Computed values

| Compound | Space group | Case | Functional | Remark | Result | measured |
|---|---|---|---|---|---|---|
| rock-salt scandium monoselenide (001) surface | - | 5.4 Å thin film | DFT (PBEsol) | - | mean distance to the closest neighbouring atom 2.683 angstrom; separation of the film's two opposite outermost atomic planes 3.287 angstrom; closest atom–atom distance 2.683 angstrom | - |
| cinnabar HgTe | P3121 | (10-10) surface, 6.5 Å film | DFT (PBEsol) | - | E$_{vac}$ − E$_{CBM}$ 4.43 eV | HgTe (F-43m): electron affinity = 5.5 eV |
| Al3BP4 | P-43m | - | HSE06@PBE | - | calculated band gap 1.81 eV | - |
| galena (PbS) | Fm-3m | (001) surface, 6.0 Å film | PBE0@PBE | - | calculated band gap 2.94 eV | bulk PbS (Fm-3m): band gap = 0.4 eV (bulk) |
| HfSSe | - | neutral V$_{Se}$ center in a sheet, simulation box of 36 atoms | DFT (PBEsol) | doubtful | WF 4.91 eV | - |
| Sc2InGaN4 | P4/mmm | - | DFT-LDA | doubtful: it includes the strain energy of another functional's geometry | heat of formation -1.21 eV per atom | - |
| gallium aluminum nitride (GaAl$_{2}$N$_{3}$) | Cmc2$_{1}$, orthorhombic | - | SCAN | - | calculated largest energy gap near the Fermi level 3.936 eV; calculated highest occupied to lowest unoccupied eigenvalue gap 3.936 eV | GaAl2N3 (alloy, P63mc): band gap = 4.87 eV (film, optical transmittance and reflectance) |
| rutile-type silica (001) surface | - | 8.0 Å thin film | DFT (r2SCAN) | - | mean distance to the closest neighbouring atom 1.687 angstrom; separation of the film's two opposite outermost atomic planes 6.927 angstrom; closest atom–atom distance 1.652 angstrom | - |
| Pb$_{2}$P$_{2}$S$_{7}$ | C2, monoclinic | - | DFT (PBEsol) | - | heat of formation -0.37 eV per atom | - |
| Cr$_{3}$Si (trichromium silicide) | Fm$\bar{3}$m, cubic | - | DFT (PBE) | doubtful | total magnetic moment per atom 0.44 Bohr magnetons per atom | - |
| Mo$_{2}$W$_{2}$Ge$_{3}$Si$_{5}$ | Pm, monoclinic | neutral V$_{Ge}$ center (next to 2 Ge, 1 Mo, 3 Si and 4 W), simulation box of 24 atoms | DFT (PBE) | - | density of electronic states g(E) within roughly 0.4 eV on either side of the Fermi level 0.384 states/eV per atom | - |
| CdHfAs2O8 | I-4m2 | (100) surface, 6.9 Å film | DFT (PBEsol) | - | mean distance to the closest neighbouring atom 1.792 angstrom; separation of the film's two opposite outermost atomic planes 6.113 angstrom; closest atom–atom distance 1.665 angstrom | - |
| magnesium zinc oxide (Mg$_{3}$ZnO$_{4}$) | R$\bar{3}$m, rhombohedral | (11$\bar{2}$0) face, 7.6 Å thin film | DFT (PBE) | - | ionization potential 4.65 eV | - |
| tetragonal molybdenum monoboride (110) surface | - | 4.4 Å thin film | DFT (PBE) | - | mean distance to the closest neighbouring atom 2.027 angstrom; separation of the film's two opposite outermost atomic planes 2.700 angstrom; closest atom–atom distance 1.771 angstrom | - |
| B3Al2As5 | C2 | (100) surface, 16.5 Å film | DFT (PBEsol) | - | ionization potential 4.63 eV | - |
| CaF2-type nickel disilicide (111) surface | - | 9.4 Å thin film | DFT (PBE) | - | specific surface energy 1.01 J m-2 | - |